Simulation summary

PBEsol+DMFT predicts that HfMoN2 (Pmma) has a largest long-lived d-shell local moment in the paramagnetic state of 0.076 μB, a largest instantaneous d-electron local moment of 1.631 μB and a ratio of the quasiparticle effective mass to the band mass of 1.105.
r²SCANh predicts that ordered Sc0.2Al0.8N (I-4m2, #119) has a calculated direct gap E_g,dir of 3.807 eV. Measurements on Sc0.2Al0.8N (wurtzite, P63mc) find a band gap of 5.4 eV (film, optical absorption).
hybrid DFT (HSE06) gives Hg2Cd3MgS6 (P3m1, #156) (+1.6% strain along the [11-20] axis, no transverse cell relaxation) a calculated direct gap E_g,dir of 1.306 eV, a strain energy of 1.704 meV per atom and an axial stress under uniaxial loading (tensile positive) of 1.346 GPa.
DFT-PBEsol gives monoclinic TaBiBa2O6 (uniaxially strained by -2% along [001]) an atomic volume of 15.4 Å3/atom.
PET-MAD-S 1.6 (machine-learned potential) gives Cu2GeO2 (C2/c, #15) an arithmetic mean of the Voigt and Reuss shear moduli of 31.68 GPa, a Hill Young's modulus E_H of 83.27 GPa, a VRH Poisson's ratio of 0.314, a longitudinal sound velocity v_l (polycrystalline) of 4.383 km s⁻¹, a transverse sound velocity v_t of the polycrystalline aggregate of 2.281 km s⁻¹ and a Θ_D (elastic) of 326.2 K.
WC gives CdKRbS2 (I-4m2, #119) a calculated direct gap E_g,dir of 0.993 eV.
LAK predicts that In2AlMg (I-4m2, #119) (under biaxial strain of -1.5% in the (001) plane) has a N(E) within ~0.2 eV of E_F of 0.371 states/eV per atom, an average v_F of 13.64 10⁵ m/s and an average in-plane normal stress (+ tensile, − compressive) of -1.142 GPa.
SevenNet-0 (machine-learned potential) predicts that ordered Ba0.5Sr1.5CuO2Se (I4mm, #107) has a transverse sound velocity v_t of the polycrystalline aggregate of 2.330 km s⁻¹ and a Θ_D (elastic) of 290.7 K.
DFT-PBEsol predicts that Lu2Ba3O6 (I4/mmm, #139) has a C13 of 61.54 GPa, a C33 of 147.3 GPa, a C44 of 38.56 GPa, a VRH Poisson's ratio of 0.315, a longitudinal sound velocity v_l (polycrystalline) of 4.537 km s⁻¹ and a transverse sound velocity v_t of the polycrystalline aggregate of 2.360 km s⁻¹.
DFT-PBEsol predicts that AlCuIrZr (F-43m, #216) (remark: without LO-TO splitting) has a maximum zone-center phonon frequency (no LO-TO splitting) of 266 1/cm.
r²SCAN50 predicts that WSnK2O6 (Fm-3m, #225) has an atomic volume of 12.2 Å3/atom.
HSE06+D3(BJ) gives ordered MgVI1.5Br2.5 (Cm, #8) (remark: not the ground state; doubtful) an electron band mass of 0.50 m_0.
DFT-PBEsol predicts that HfLaN2 (R-3m, #166) has a direction-averaged resistivity scaling figure of merit (ρ_0λ) of 13.40 10⁻¹⁶ Ω m², an in-plane ρ_0 × λ (⊥ c) of 12.55 10⁻¹⁶ Ω m², a ρλ along the c-axis of 15.48 10⁻¹⁶ Ω m², a VRH Poisson's ratio of 0.236, a longitudinal sound velocity v_l (polycrystalline) of 5.979 km s⁻¹ and a transverse sound velocity v_t of the polycrystalline aggregate of 3.513 km s⁻¹.
PET-OMAD-S (machine-learned potential) predicts that CrTi2 (Cmcm, #63) has a lowest ω_opt(Γ) (< 0 if imaginary) of 127.2 1/cm.
DD-RSH-CAM gives Zr3N4 (R-3m, #166) (under biaxial strain of +1.6% in the (0001) plane) a calculated band-gap energy of 2.00 eV. Experiment gives unstrained Zr3N4 (cubic (c-Zr3N4), I-43d) a band gap of 1.6 eV.
HSE06+D3(BJ) predicts that GaTlSSe (P6_3mc, #186) has an atomic volume of 24.6 Å3/atom.
PET-OMat-S (machine-learned potential) predicts that ZrMg2N2 (P-3m1, #164) has an atomic volume of 13.9 Å3/atom.
PET-OMat-S+D3(BJ) (machine-learned potential) predicts that Y2H2SeS3 (Pm) (+1.5% uniaxial strain along [010]) (remark: without LO-TO splitting) has a maximum zone-center phonon frequency (no LO-TO splitting) of 2582 1/cm.
DFT-PBEsol gives NiSrSi (P4/nmm, #129) (under biaxial strain of +1% in the (001) plane) a N(E) within ~0.2 eV of E_F of 0.628 states/eV per atom, a strain energy of 1.306 meV per atom and an average in-plane normal stress (+ tensile, − compressive) of 0.729 GPa.
DFT (r2SCAN) predicts that SrBa2NP (P4/mmm, #123) has a heat of formation of -0.87 eV atom⁻¹.
hybrid DFT (HSE06) predicts that TiK2H6 (P-62m, #189) (constrained to the K2HfH6 lattice) has a calculated direct gap E_g,dir of 4.010 eV.
hybrid DFT (HSE06) gives ordered ZnTe0.875S0.125 (P3m1, #156) (remark: doubtful: it includes the strain energy of another functional's geometry) a mixing enthalpy with respect to P63mc ZnS and P63mc ZnTe of 22.62 meV per atom.
HSE03 gives AlMoTaTi (F-43m, #216) (remark: doubtful: the average over energy may be far from the value at the Fermi level itself, and can even change the other way) a N(E) within ~0.2 eV of E_F of 0.183 states/eV per atom.
DFT-PBEsol predicts that PbMg2GeP2As2 (C2, #5) has a directionally averaged hole effective mass (harmonic mean) of 0.170 m_0, an arithmetic mean of the Voigt and Reuss shear moduli of 23.15 GPa, a Hill Young's modulus E_H of 60.87 GPa, a highest Gamma-point phonon wavenumber of the calculated cell of 356.7 1/cm, a mixing enthalpy with respect to I212121 MgGePAs and I212121 MgPbPAs of 3.003 meV per atom and a VRH Poisson's ratio of 0.315.